Calculated properties

As measured, bulk MgO (Fm-3m) has a band gap of 7.77 eV (reflectance).
Q: What does GLLB-SC give for the (001) facet of periclase (magnesium oxide) (4.2 Å thick layer)?
A: The calculated band gap is 7.67 eV.

In the lab, MoSSe (Janus 1H monolayer, P3m1) shows an optical gap of 1.75 eV (monolayer, 77 K, photoluminescence).
Task: estimate the PBE+D3(BJ) result for MoSSe [No. 186].
Answer: calculated band gap 0.67 eV

Task: estimate the PBE result for the (11-20) facet of TiTaAlC [No. 164] (6.2 Å thick layer).
Answer: calculated band gap 0.00 eV

Task: estimate the PBEsol result for CoAg2Sn2 [No. 187].
Answer: calculated band gap 0.00 eV

Measurements on SnSSe (alloy, P-3m1) find a band gap of 1.59 eV (nanostructure, diffuse reflectance).
Q: What does HSE06@PBE give for SnSSe [No. 186]?
A: The calculated band gap is 1.26 eV.

Task: estimate the revTPSS result for RbNaS3 [No. 36].
Answer: calculated band gap 1.51 eV

Task: estimate the r²SCAN result for MgCd2Zn3O6 [No. 8].
Answer: calculated band gap 0.92 eV

Task: estimate the HSE06@PBE result for a 2D form of YSbI6 [No. 146] (2L).
Answer: calculated band gap 3.40 eV

In the lab, bulk ZrO2 (P21/c) shows a band gap of 5.5 eV.
Task: estimate the LDA result for the (010) facet of monoclinic zirconia (5.2 Å thick layer).
Answer: calculated band gap 2.29 eV

Q: What does SCAN give for a 2D form of ordered InSe0.5S0.5 [No. 6] (2L)?
A: The calculated band gap is 1.55 eV.

Q: What does HSE06 give for the (11-20) surface of ZnHgTe2 [R3m] (11.3 Å film)?
A: The calculated band gap is 1.53 eV.

Task: estimate the PBE result for Ni4Mn3Al [No. 229].
Answer: calculated band gap 0.00 eV

Q: What does HSE06 give for a 2D form of ZrTeSe (remark: doubtful: so small a gap may close between the k-points)?
A: The calculated band gap is 0.04 eV.

Task: estimate the r²SCAN result for the (10-10) surface of anti-CdI2-type Ti2O [P-3m1] (12.9 Å film).
Answer: calculated band gap 0.00 eV

Task: estimate the optB88-vdW result for CsCoCl3 [P63/mmc].
Answer: calculated band gap 0.00 eV

Experimentally, CrCl3 (2D monolayer of edge-sharing CrCl6 octahedra, R-3) has a band gap of 2.68 eV (monolayer, film, 4.3 K, scanning tunnelling spectroscopy).
Q: What does optB88-vdW give for a 2D form of rhombohedral chromium(III) chloride (2L)?
A: The calculated band gap is 1.75 eV.

Q: What does GW (G0W0 from PBE) give for KInTe2 [No. 140]?
A: The calculated band gap is 1.73 eV.

Q: What does r²SCAN give for AuIn2Ag2 [No. 42]?
A: The calculated band gap is 0.00 eV.

Task: estimate the r²SCAN result for TaNb3N4 [Pmm2].
Answer: calculated band gap 0.00 eV

Q: What does PBE0@PBE give for Sn5ZnO6 [Pmm2]?
A: The calculated band gap is 1.29 eV.

Task: estimate the HSE06 result for a sheet of Bi3Sb5S6Se6.
Answer: calculated band gap 1.28 eV

Q: What does AM05 give for AlGa2As2Sb [No. 1]?
A: The calculated band gap is 0.50 eV.

Q: What does WC give for a slab model of the (010) surface of NiCu5 (t ≈ 11 Å, outermost Cu atoms replaced with Au)?
A: The calculated band gap is 0.00 eV.

As measured, GaInO3 (β-Ga2O3 type, C2/m) has a band gap of 3.3 eV (approximate).
Q: What does rSCAN give for GaInO3 [No. 148]?
A: The calculated band gap is 2.41 eV.